Computed values

Crystal; Space group; System; Functional; Cell volume per atom [A^3/atom]; experimental value
BaAl₂HfO₆; Imm2, #44; -; PBEsol; 10.9; -
Pb2HfTiO6; R3m; -; PBEsol; 13.2; -
half-Heusler MgAuSn; F4̄3m, #216; +1.2% uniaxial strain along [110]; PET-OMAD-S (machine-learned potential); 22.1; unstrained MgAuSn (F-43m): volume 21.95 Å³/atom (diffraction)
GaAlO₃; R3̄, #148; -1.2% biaxial strain in the (10-10) plane; PBE; 9.3; -
Zr₃N₄; I4̄3d, #220; -; SevenNet-l3i5 (machine-learned potential); 16.4; -
GaAl₂P₃; P3m1, #156; -0.5% biaxial strain in the (11-20) plane; PET-OMAD-S (machine-learned potential); 20.2; -
Ti₂NbS₂Se₄; P3m1, #156; -; rev-vdW-DF2; 20.7; -
InN; -; -; PBE; 16.0; volume 15.39 Å³/atom (diffraction)
layered LiCoO₂; -; -; PET-OMat-S (machine-learned potential); 8.1; volume 8.06 Å³/atom (diffraction)
TiMo4Cr3N8; P3m1; at 4 GPa; r2SCAN; 9.2; -
rock-salt YS; Fm-3m; -; PBEsol; 20.3; volume 20.65 Å³/atom (diffraction)
LuNbO4; P-4m2; -; SevenNet-0+D3(BJ) (machine-learned potential); 10.9; -
Ba₂Si₃; Imm2, #44; -; PBE; 30.7; -
Sn2Mg3As2O2; I4/mmm; -; WC; 18.0; -
ZrSnO₄; P3̄m1, #164; -0.75% biaxial strain in the (0001) plane; PET-OMat-S+D3(BJ) (machine-learned potential); 13.7; -
Li₈SnO₆; R3̄, #148; -2% biaxial strain in the (10-10) plane; rigid-ion Morse (force field); 8.8; unstrained Li8SnO6 (R-3): volume 8.77 Å³/atom (diffraction)